{"formula": "Cd2Hg2SeTe3", "sg": "Pmm2", "xc": "Stillinger-Weber (force field)", "min. optical phonon freq. at Γ (imag. as negative) [1/cm]": 43.09}
{"formula": "NaAgAl2S4", "sg": "C2/m", "case": "at 1 GPa", "xc": "PBEsol", "volume [Å³ per atom]": 17}
{"formula": "ordered Ta0.5Nb0.5N", "sg": "P-6m2", "xc": "PBE", "volume [Å³ per atom]": 11}
{"formula": "Al4B4Sb5As3", "sg": "P3m1", "xc": "PET-OMat-S (machine-learned potential)", "ΔEf [eV per atom]": 0.2}
{"formula": "TiNbI8", "sg": "C2", "xc": "HSE06", "net spin moment [μB per atom]": 0.1}
{"formula": "W3Re", "sg": "P2/m", "case": "+2% biaxial strain in (001), no Poisson relaxation", "xc": "PBE", "mean density of states in a window of roughly ±0.2 eV centred on EF [states/eV per atom]": 0.752, "mean carrier speed at the Fermi energy [10⁵ m/s]": 5.711, "elastic strain energy [meV/atom]": 27.21, "mean in-plane stress (negative in compression) [GPa]": 13.09}
{"formula": "ScInSiGeO7", "sg": "P1", "case": "-2.4% (001) biaxial strain", "xc": "PBEsol", "cell length a [angstrom]": 4.713, "cell parameter along the b axis [angstrom]": 5.306, "unit-cell parameter c [angstrom]": 5.543, "D_calc [g/cm3]": 4.723, "average nearest-neighbor distance [angstrom]": 1.748, "minimum distance from In to its nearest neighbors [angstrom]": 2.098}
{"formula": "anatase (TiO2)", "case": "+1% biaxial strain in (110), no Poisson relaxation", "xc": "PBEsol", "elastic strain energy [meV/atom]": 2.448, "mean in-plane stress (negative in compression) [GPa]": 3.870}
{"formula": "fluorite-type CoSi2", "case": "-3% (001) biaxial strain", "xc": "vdW-DF", "volume [Å³ per atom]": 13, "experimental value": "unstrained CoSi2 (Fm-3m): volume 12.87 Å³/atom (diffraction)"}
{"formula": "Sn2Ge5Si", "sg": "I-42m", "case": "+1% biaxial strain in the (001) plane", "xc": "PBEsol", "elastic strain energy [meV/atom]": 1.533, "mean in-plane stress (negative in compression) [GPa]": 1.033}
{"formula": "LaTiO2S", "sg": "P4/mmm", "case": "at 8 GPa", "xc": "PBE", "volume change [%]": -5.373}
{"formula": "SnMoS3Se", "sg": "P3m1", "xc": "rVV10", "remark": "without LO-TO splitting", "highest-frequency Γ mode without LO–TO splitting [1/cm]": 333}